Simulation summary

Task: estimate the hybrid DFT (HSE06) result for MgZnNF (space group P-6m2) (-2% biaxial strain in the (0001) plane).
Answer: computed bandgap energy 0.96 eV

Q: What does GW (G0W0@PBEsol) give for trigonal ordered Ga0.75Al0.25P (space group P3m1) (uniaxial strain ε = -2% along [0001])?
A: The computed bandgap energy is 2.10 eV.

Q: What does PBE+D3(BJ) give for hexagonal WO2 (space group P63/mmc)?
A: The mean atomic volume is 11.5 Å^3/atom.
As measured, WO2 (P21/c) has a volume of 11.09 Å³/atom (diffraction).

Q: What does DFT-PBE give for tetragonal Ca2AuInO4 (space group P4/mmm)?
A: The ΔE_f is -1.61 eV per atom.

Task: estimate the GFN1-xTB (tight binding) result for trigonal ordered Si0.5Ge0.25Sn0.25 (space group P3m1) (ε_biax = -1.5% in the (0001) plane) (remark: without LO-TO splitting).
Answer: highest optical phonon frequency at Γ 377 cm-1

Task: estimate the mBJ result for orthorhombic SnHfSi2O8 (space group Pmmm).
Answer: computed bandgap energy 3.33 eV

Q: What does DFT-PBEsol give for hexagonal HfN (space group P63/mmc) (ε_biax = -1.5% in the (0001) plane)?
A: The mean atomic volume is 11.2 Å^3/atom.
When unstrained HfN (Fm-3m) is measured, the volume is 11.53 Å³/atom (diffraction).

Task: estimate the DFT (r2SCAN) result for corundum-type In2O3 (space group R-3c).
Answer: computed direct band gap 1.588 eV
Experiment gives In2O3 (Ia-3) a band gap of 2.93 eV (single crystal, photoelectron spectroscopy).

Q: What does revPBE+D3(BJ) give for trigonal PbSi3C2Ge2 (space group P3m1)?
A: The computed bandgap energy is 0.00 eV.

Q: What does hybrid DFT (HSE06) give for rhombohedral Al4C3 (ε_biax = -1.5% in the (0001) plane)?
A: The computed bandgap energy is 2.13 eV.
When unstrained Al4C3 (R-3m) is measured, the band gap is 3.0 eV (approximate value).

Task: estimate the DFT-PBEsol result for trigonal InGaNAs (space group P3m1) (ε_biax = -1% in the (0001) plane).
Answer: mean atomic volume 18.6 Å^3/atom

Task: estimate the PET-OMat-S (machine-learned potential) result for In4PAs2Sb (space group Amm2).
Answer: bulk modulus B_0 46 GPa